First-principles data

HSE06 run on K2NiPbO4 [P2/m] finished: total magnetic moment per atom = 0.25 μB/atom
HSE06 run on Co2FeAl [Fm-3m], +1.6% biaxial strain in the (110) plane finished: total magnetic moment per atom = 1.26 μB/atom; vs observed: unstrained Co2FeAl (Fm-3m): saturation moment per atom = 1.175 μB (polycrystal, 10 K, M-H loop)
r²SCAN run on Mo4Ir3Ni3 [P3m1] finished: total magnetic moment per atom = 0.23 μB/atom
r²SCAN+rVV10 run on Co2Cu5Ni5 [C2/m], on the lattice of Co2Pt5Ni5 finished: total magnetic moment per atom = 0.60 μB/atom
r²SCAN run on scheelite gadolinium orthoniobate, -1.2% biaxial strain in the (001) plane finished: total magnetic moment per atom = 1.17 μB/atom
HSE06 run on KMnF2Cl2 [P4/mmm] finished: total magnetic moment per atom = 0.67 μB/atom
HSE06 run on Gd3AlO [P-4m2] finished: total magnetic moment per atom = 0.00 μB/atom
LDA run on PuRu2Si2 [Fmmm], +3.6% biaxial strain in the (001) plane (remark: not the ground state) finished: total magnetic moment per atom = 0.00 μB/atom
TM run on FePd6Ru [P4/mmm] finished: total magnetic moment per atom = 0.69 μB/atom
r²SCAN run on Fe2Ni5Pd5 [Pmm2], Pmm2 order with 67% unlike pairs finished: total magnetic moment per atom = 0.99 μB/atom
SCAN run on KLaRu2O6 [P4/mmm] finished: total magnetic moment per atom = 0.40 μB/atom
HSE06 run on Co5Ni3Pd2 [Amm2] finished: total magnetic moment per atom = 1.32 μB/atom
CAM-B3LYP run on Ca2MnI6 [P-31m], at 0.5 GPa finished: total magnetic moment per atom = 0.56 μB/atom
HSE06 run on ScBi3Ru2O9 [C2/m], at 10 GPa finished: total magnetic moment per atom = 0.14 μB/atom
GGA-PBEsol run on RhCo3Ag3Au [P-4m2], on the lattice of RhCo3Ag3Cu finished: total magnetic moment per atom = 0.75 μB/atom
HSE06 run on Fe5Co2Pt [R3m], +4.5% biaxial strain in the (0001) plane finished: total magnetic moment per atom = 2.51 μB/atom